Computed values

Au₃Ag₂ (space group C2/m, no. 12), biaxially strained by +1.2% in the (001) plane by DFT-PBEsol (remark: without LO-TO splitting) → top zone-centre optical mode 155 cm^-1
CsKAuAs (space group Ama2, no. 40), same cell size and shape as RbKAuAs by PET-MAD-S 1.6 (machine-learned potential) (remark: without LO-TO splitting) → top zone-centre optical mode 212 cm^-1
ordered Cs₀.₄Na₀.₆H (space group C2/m, no. 12) by DFT-HSE06 (remark: without LO-TO splitting) → top zone-centre optical mode 826 cm^-1
NbC (space group P6̄m2, no. 187) by DFT-HSE06 (remark: without LO-TO splitting) → top zone-centre optical mode 516 cm^-1; vs experiment: NbC (Fm-3m): zone-centre TO phonon = 17 THz (zone-centre optical mode, TO and LO not distinguished)
Pt₃Au₂ (space group P3̄m1, no. 164), biaxially strained by +3% in the (112̄0) plane by EAM (force field) (remark: without LO-TO splitting) → top zone-centre optical mode 129 cm^-1
ordered Cd₀.₆Zn₀.₄Te (space group R3m, no. 160), uniaxial strain ∥ [112̄0]: +3%, transverse dimensions constant by Stillinger-Weber (force field) (remark: without LO-TO splitting) → top zone-centre optical mode 258 cm^-1
2H-VTe₂ (space group P6₃/mmc, no. 194) by vdW-DF2 (remark: without LO-TO splitting) → top zone-centre optical mode 245 cm^-1
LaRu₂Si₂N (space group I4/mmm, no. 139), uniaxial [110] strain of -3% by DFT-HSE06 (remark: without LO-TO splitting) → top zone-centre optical mode 970 cm^-1
Zr₃Sc₃Ru₂Rh₄ (space group I4/mmm, no. 139) by MACE-MPA-0 (machine-learned potential) (remark: without LO-TO splitting) → top zone-centre optical mode 256 cm^-1
NbP₂ (space group C2/m, no. 12), uniaxial strain ∥ [010]: +3.6%, transverse dimensions constant by DFT-r2SCAN (remark: without LO-TO splitting) → top zone-centre optical mode 433 cm^-1
MgSiO₃ ilmenite, [112̄0]–[0001] shear strain: +2.25% by DFT-PBEsol (remark: without LO-TO splitting) → top zone-centre optical mode 784 cm^-1; vs experiment: unstrained MgSiO3 (R-3): highest zone-centre phonon = 802 cm⁻¹ (powder, 293 K, Raman spectroscopy)
Ta₂CSe₂ (space group R3̄m, no. 166) by r2SCAN+D3(BJ) (remark: without LO-TO splitting) → top zone-centre optical mode 583 cm^-1
RhPdCuAl (space group F4̄3m, no. 216) by optB88-vdW (remark: without LO-TO splitting) → top zone-centre optical mode 265 cm^-1
PtO2F (space group C2221) by DFT-PBEsol (remark: without LO-TO splitting) → top zone-centre optical mode 969 cm^-1
ordered Sc₀.₅Al₀.₅N (space group Pmc2₁, no. 26), uniaxial [010] strain of +1.5% by DFT-PBEsol (remark: without LO-TO splitting) → top zone-centre optical mode 743 cm^-1
ZrRh₂ (space group P6₃/mmc, no. 194) by DFT-PBEsol (remark: without LO-TO splitting) → top zone-centre optical mode 214 cm^-1